Calculated properties

crystal	space group	method	result	lab value
Al₅LaRh₂	Immm	DFT-r2SCAN	ε2^inter(0.5 eV) 52; ε2^inter(0.75 eV) 40; ε2^inter(1 eV) 37; ε2^inter(1.25 eV) 29; ε2^inter(1.5 eV) 20; ε2^inter(2 eV) 15	-
NiCO3	Pnma	r2SCAN+U	formation energy from the elements -1.45 eV/atom	NiCO3 (R-3c): formation enthalpy -694.5 kJ/mol (298.15 K)
filled skutterudite EuFe₄Sb₁₂	-	DFT-r2SCAN	bulk modulus 73 GPa	-
CoO₇Rb₂V₂	P-42₁m	r2SCAN+U	energy above the hull (EAH) 0.0 meV/atom; calculated density 3.45 g/cc	-
Fe₂IrO₈Sr	P-1	r2SCAN+U	ħω_p 0.55 eV; vF,rms 1.42 ×10⁵ m/s; product of resistivity and mean free path 257 ×10⁻¹⁶ Ω m²; min. plasma freq. 0.04 eV; largest principal value of ωp 0.68 eV; ρ × λ (best axis) 168 ×10⁻¹⁶ Ω m²	-
Ni(UO₂)₂(PO₄)₂·12H₂O	P-1	r2SCAN+U+rVV10	volume 9.7 Å³ per atom	volume 10.12 Å³/atom (diffraction)
AlCuPdSr	R3m	DFT-r2SCAN	average net Bader charge per Sr atom 1.38 e; average net Bader charge per Pd atom -1.86 e; average net Bader charge per Cu atom -0.83 e; average net Bader charge per Al atom 1.31 e	-
IrZn₅	Cmmm	DFT-r2SCAN	reflectance at 450 nm 53 %; reflectance at 550 nm 55 %; reflectance at 633 nm 59 %; reflectance at 650 nm 60 %	-